compound & space group & system & theory & remark & result & observed \\
\hline
BeCu2I4 & I-42m & platinum replacing copper, 1 in every 10 substituted & DFT (r2SCAN) & - & theoretical widest band gap in the vicinity of the Fermi level 2.223 eV; theoretical electronic gap between occupied and empty levels 0.000 eV & - \\
BaSc2Se4O12 & P-1 & - & B3PW91 & - & theoretical widest band gap in the vicinity of the Fermi level 5.946 eV; theoretical electronic gap between occupied and empty levels 5.946 eV & - \\
AgNCO & R3m & neutral nitrogen vacancy defect, 32-atom host supercell & hybrid DFT (HSE06) & - & theoretical widest band gap in the vicinity of the Fermi level 2.992 eV; theoretical electronic gap between occupied and empty levels 0.000 eV; net magnetic moment of the simulation cell (spin only) 0.996 μ_B; maximum local spin moment 0.214 μ_B & - \\
InGa7Sb8 & Cm & - & r2SCANh & - & theoretical widest band gap in the vicinity of the Fermi level 0.618 eV; theoretical electronic gap between occupied and empty levels 0.618 eV & - \\
Rb4HfTe4 & I-42m & sulfur replacing tellurium, 1 in every 16 substituted & hybrid DFT (HSE06) & - & theoretical widest band gap in the vicinity of the Fermi level 3.148 eV; theoretical electronic gap between occupied and empty levels 3.148 eV & - \\
CdI2-type silicon(IV) sulfide & - & niobium replacing silicon, with 11.1% niobium & HSE06+D3(BJ) & doubtful: the cells may differ in a second way, such as a distortion that only some of them made, so their differences needn't come from the stated change & theoretical widest band gap in the vicinity of the Fermi level 0.873 eV; theoretical electronic gap between occupied and empty levels 0.149 eV & - \\
K6InTe4Cl & P63mc & sulfur replacing tellurium (4-fold site), 1 in every 16 substituted & hybrid DFT (HSE06) & - & theoretical widest band gap in the vicinity of the Fermi level 2.909 eV; theoretical electronic gap between occupied and empty levels 2.909 eV & - \\
hexagonal gallium monophosphide & - & bismuth replacing gallium, with 4.17% bismuth & hybrid DFT (HSE06) & - & theoretical widest band gap in the vicinity of the Fermi level 1.243 eV; theoretical electronic gap between occupied and empty levels 1.243 eV & GaP (P63mc): band gap = 2.19 eV (nanostructure, film, 10 K, photoluminescence excitation) \\
trirutile-type nickel tantalate & - & vanadium replacing nickel, 1 in every 4 substituted & AM05 & doubtful: the moment doesn't fit the electron count, so bands are partly filled on this k-mesh & theoretical widest band gap in the vicinity of the Fermi level 0.215 eV; theoretical electronic gap between occupied and empty levels 0.000 eV & - \\
orthorhombic potassium metaniobate & - & rubidium replacing potassium, 1 in every 6 substituted & hybrid DFT (HSE06) & - & theoretical widest band gap in the vicinity of the Fermi level 3.477 eV; theoretical electronic gap between occupied and empty levels 3.477 eV & - \\
ScAlTiO5 & Cmc21 & chlorine replacing oxygen (site 1 of 5), 1 in every 30 substituted & hybrid DFT (HSE06) & - & theoretical widest band gap in the vicinity of the Fermi level 3.271 eV; theoretical electronic gap between occupied and empty levels 1.748 eV; net magnetic moment of the simulation cell (spin only) 1 μ_B; maximum local spin moment 0.724 μ_B & - \\
Pb4Sn2S3Te3 & P3m1 & - & SCAN+rVV10 & - & theoretical widest band gap in the vicinity of the Fermi level 0.306 eV; theoretical electronic gap between occupied and empty levels 0.306 eV & - \\
In5Ga3Te2Se6 & P1 & lead replacing indium (site 1 of 5), 1 in every 10 substituted & HSE06+D3(BJ) & - & theoretical widest band gap in the vicinity of the Fermi level 0.420 eV; theoretical electronic gap between occupied and empty levels 0.000 eV & - \\
4H-carborundum & - & selenium replacing silicon (site 2 of 2), 1 in every 16 substituted & MS1 & - & theoretical widest band gap in the vicinity of the Fermi level 1.108 eV; theoretical electronic gap between occupied and empty levels 0.000 eV & undoped SiC (4H polytype, P63mc): band gap = 3.26 eV \\
MgMnHfSe4 & Imma & silver replacing manganese, 1 in every 4 substituted & B3PW91 & doubtful: the moment doesn't fit the electron count, so bands are partly filled on this k-mesh & theoretical widest band gap in the vicinity of the Fermi level 0.582 eV; theoretical electronic gap between occupied and empty levels 0.000 eV; net magnetic moment of the simulation cell (spin only) 5 μ_B; maximum local spin moment 4.447 μ_B & - \\
Y2SSe2 & Cmcm & chlorine replacing sulfur, 1 in every 6 substituted & hybrid DFT (HSE06) & - & theoretical widest band gap in the vicinity of the Fermi level 1.168 eV; theoretical electronic gap between occupied and empty levels 0.000 eV & - \\
GeSi6 & R-3m & - & hybrid DFT (HSE06) & - & theoretical widest band gap in the vicinity of the Fermi level 1.088 eV; theoretical electronic gap between occupied and empty levels 1.088 eV & - \\
YScN2 & P2/m & - & hybrid DFT (HSE06) & - & theoretical widest band gap in the vicinity of the Fermi level 0.992 eV; theoretical electronic gap between occupied and empty levels 0.992 eV & - \\
Mg2ZnO3 & Cmmm & indium replacing magnesium (site 1 of 3), 1 in every 16 substituted & hybrid DFT (HSE06) & - & theoretical widest band gap in the vicinity of the Fermi level 3.433 eV; theoretical electronic gap between occupied and empty levels 0.000 eV & - \\
Ba6Ni5O15 & R32 & iron replacing nickel (site 3 of 3), 1 in every 5 substituted & hybrid DFT (HSE06) & doubtful & theoretical widest band gap in the vicinity of the Fermi level 2.243 eV & - \\
Y2MnSe4 & Fd-3m & - & GW (G0W0@r2SCAN) & - & theoretical widest band gap in the vicinity of the Fermi level 1.821 eV; theoretical electronic gap between occupied and empty levels 1.821 eV & - \\
PbPdF4 & I4/mcm & neutral palladium vacancy defect, 24-atom host supercell & DSH & - & theoretical widest band gap in the vicinity of the Fermi level 4.153 eV; theoretical electronic gap between occupied and empty levels 4.153 eV & - \\
ZnAl4O7 & C2/c & neutral interstitial hydrogen atom, 48-atom host supercell & rev-vdW-DF2 & - & theoretical widest band gap in the vicinity of the Fermi level 3.890 eV; theoretical electronic gap between occupied and empty levels 0.000 eV & - \\
strontium orthovanadate & R-3m & rhodium replacing strontium (10-fold site), 1 in every 6 substituted & DSH & - & theoretical widest band gap in the vicinity of the Fermi level 4.970 eV; theoretical electronic gap between occupied and empty levels 4.970 eV; net magnetic moment of the simulation cell (spin only) 3 μ_B & undoped Sr3V2O8 (R-3m): optical gap = 3.75 eV (powder, diffuse reflectance edge) \\
HgZnSSe & R3m & - & hybrid DFT (HSE06) & - & theoretical widest band gap in the vicinity of the Fermi level 0.876 eV; theoretical electronic gap between occupied and empty levels 0.876 eV & - \\
K2NaInBr4 & P2/m & nickel replacing indium, 1 in every 4 substituted & hybrid DFT (HSE06) & - & theoretical widest band gap in the vicinity of the Fermi level 2.620 eV; theoretical electronic gap between occupied and empty levels 2.620 eV; net magnetic moment of the simulation cell (spin only) 1 μ_B; maximum local spin moment 0.968 μ_B & - \\
GeAl2O4 & Ama2 & neutral oxygen interstitial, 42-atom host supercell & hybrid DFT (HSE06) & - & theoretical widest band gap in the vicinity of the Fermi level 5.123 eV; theoretical electronic gap between occupied and empty levels 5.123 eV & - \\
MgH2OCl2 & Pnma & Se substituting for Cl (4-fold site), 6.25% Se & DFT-PBEsol & - & theoretical widest band gap in the vicinity of the Fermi level 3.771 eV; theoretical electronic gap between occupied and empty levels 0.000 eV & - \\
cadmium carbodiimide & R-3m & - & r2SCAN+SOC & - & theoretical widest band gap in the vicinity of the Fermi level 2.769 eV; theoretical electronic gap between occupied and empty levels 2.769 eV & - \\
α-divanadium pentoxide & Pmmn & - & AM05+U+SOC & - & theoretical widest band gap in the vicinity of the Fermi level 2.254 eV; theoretical electronic gap between occupied and empty levels 2.254 eV & band gap = 2.2 eV (indirect) \\
Bi2Sb2S3Te3 & - & 2D sheet & LAK & - & theoretical widest band gap in the vicinity of the Fermi level 1.024 eV; theoretical electronic gap between occupied and empty levels 1.024 eV & - \\
calcium titanate-type magnesium aluminium oxide & - & sulfur replacing oxygen (next to 4 Al), with 4.17% sulfur & GW (G0W0@r2SCAN) & - & theoretical widest band gap in the vicinity of the Fermi level 7.269 eV; theoretical electronic gap between occupied and empty levels 7.269 eV & - \\